## monoclinic CsIOS₂ [Cm, monoclinic]
r2SCAN+D3(BJ)-ATM results
atomic volume: 29.2 Å^3/atom

## orthorhombic NiO₂Sb [C222₁, orthorhombic], under uniaxial strain of +1% in the [100] direction
MACE-MPA-0 (machine-learned potential) results
remark: doubtful: it relaxed to a cell whose proportions differ from the given one's by over 8%
atomic volume: 16.1 Å^3/atom

## monoclinic intermetallic Cu₃Sn₄ [C2/m, monoclinic]
SG4 results
atomic volume: 19.2 Å^3/atom

## tetragonal BCMn₄ [I422, tetragonal]
DFT-PBEsol results
atomic volume: 8.3 Å^3/atom

## tetragonal rubidium hexabromotellurate(IV) (Rb₂TeBr₆) [I4/m, tetragonal]
vdW-DF3-opt1 results
atomic volume: 33.4 Å^3/atom

## ScInAl2N4 [P2/m]
DFT-HSE06 results
atomic volume: 10.1 Å^3/atom

## Co2HfSi2 [I4/mmm], +1.5% biaxial strain in the (100) plane
DFT-HSE06 results
atomic volume: 13.2 Å^3/atom

## tetragonal BeGeHgS₄ [I-4, tetragonal]
HISS results
atomic volume: 20.7 Å^3/atom

## orthorhombic Hf₂N₂Te [Immm, orthorhombic]
DFT-PBEsol results
atomic volume: 18.9 Å^3/atom

## Au4Al2Sn3BiSb2 [I-42m]
MACE-MPA-0 (machine-learned potential) results
atomic volume: 24.9 Å^3/atom

## rhombohedral ordered CdS₀.₅Se₀.₂₅Te₀.₂₅ [R3m, rhombohedral]
DFT-PBEsol results
atomic volume: 27.7 Å^3/atom

## Ti4Cr [I4/m], -3% biaxial strain in the (001) plane
BLYP results
atomic volume: 15.9 Å^3/atom

## orthorhombic Au₂GeSe₂Te [Imm2, orthorhombic]
DFT (LDA) results
atomic volume: 25.8 Å^3/atom

## B6NP5 [Pmm2]
GFN1-xTB (tight binding) results
atomic volume: 10.9 Å^3/atom

## orthorhombic mercury(II) selenide (HgSe) [Pmmn, orthorhombic]
DFT-PBEsol results
atomic volume: 31.7 Å^3/atom
experiment: HgSe (F-43m): volume 27.98 Å³/atom (diffraction)

## orthorhombic intermetallic WMoIrCu [Pmmm, orthorhombic]
SevenNet-l3i5 (machine-learned potential) results
atomic volume: 14.8 Å^3/atom